Calculated properties

Q: What does r2SCAN give for trigonal In$_{2}$GaPBi$_{2}$ (P3m1) (remark: doubtful; metallic, and in good metals electrons carry most of the heat; the lattice part leaves out scattering by electrons, so may be too high)?
A: The lattice thermal conductivity in the c direction at 300 K is 4.174 W/m-K.

Q: What does rVV10 give for trigonal TePI (P3m1) (remark: doubtful)?
A: The lattice thermal conductivity in the c direction at 300 K is 0.862 W/m-K.

Task: estimate the PBEsol result for trigonal Zn$_{2}$Hg$_{3}$CdS$_{6}$ (P3m1) (remark: doubtful).
Answer: lattice thermal conductivity in the c direction at 300 K 0.929 W/m-K

Q: What does PBEsol give for trigonal Al$_{5}$GaSb$_{3}$As$_{3}$ (P3m1) (remark: doubtful)?
A: The lattice thermal conductivity in the c direction at 300 K is 14.06 W/m-K.

Q: What does r2SCAN give for rhombohedral BaAs$_{2}$B$_{2}$O$_{7}$ (R32) (remark: doubtful)?
A: The lattice thermal conductivity in the c direction at 300 K is 0.879 W/m-K.

Task: estimate the r2SCAN result for trigonal PbGe$_{2}$ (P$\bar{3}$m1) (remark: doubtful: two programs disagree under PBEsol; metallic, and in good metals electrons carry most of the heat; the lattice part leaves out scattering by electrons, so may be too high).
Answer: lattice thermal conductivity in the c direction at 300 K 7.044 W/m-K

Task: estimate the r2SCAN result for rhombohedral ordered In$_{0.25}$Al$_{0.75}$P (R3m) (remark: doubtful).
Answer: lattice thermal conductivity in the c direction at 300 K 15.95 W/m-K

Task: estimate the r²SCAN+D3(BJ) result for rhombohedral Ca$_{2}$SCl$_{2}$ (R$\bar{3}$m) (remark: doubtful).
Answer: lattice thermal conductivity in the c direction at 300 K 1.476 W/m-K

Task: estimate the PBEsol result for ZnCdSe2 (P3m1) (1 + 1 superlattice) (remark: doubtful: two programs disagree under PBEsol).
Answer: lattice thermal conductivity in the c direction at 300 K 5.716 W/m-K

Q: What does r²SCAN+D3(BJ) give for 3R-MoS$_{2}$ (+3% [0001] uniaxial strain) (remark: doubtful: two programs disagree under rev-vdW-DF2)?
A: The lattice thermal conductivity in the c direction at 300 K is 1.764 W/m-K.
In the lab, unstrained MoS2 (P63/mmc) shows a thermal conductivity of 4.75 W/(m K) (along c, 295 K, time-domain thermoreflectance).

Task: estimate the PBEsol result for trigonal Al$_{5}$InP$_{6}$ (P3m1) (remark: doubtful).
Answer: lattice thermal conductivity in the c direction at 300 K 13.27 W/m-K

Q: What does r²SCAN+D3(BJ) give for HfSeS (P3m1) (1 + 1 superlattice) (remark: doubtful: two programs disagree under rev-vdW-DF2)?
A: The lattice thermal conductivity in the c direction at 300 K is 2.722 W/m-K.

Task: estimate the PBEsol result for CdGa4As4S (R3m) (remark: doubtful).
Answer: lattice thermal conductivity in the c direction at 300 K 9.378 W/m-K

Q: What does r2SCAN give for tetragonal Al$_{2}$ZnGeN$_{4}$ (I$\bar{4}$2m) (remark: doubtful: two programs disagree under PBEsol)?
A: The lattice thermal conductivity in the c direction at 300 K is 70.33 W/m-K.

Q: What does r2SCAN give for tetragonal B$_{4}$CO$_{4}$ (I$\bar{4}$) (remark: doubtful: two programs disagree under PBEsol)?
A: The lattice thermal conductivity in the c direction at 300 K is 126.0 W/m-K.

Q: What does PBEsol give for chalcopyrite InCuSe$_{2}$ (remark: doubtful)?
A: The lattice thermal conductivity in the c direction at 300 K is 7.507 W/m-K.
Experimentally, InCuSe2 (I-42d) has a thermal conductivity of 3.7 W/(m K) (chalcopyrite, 300 K).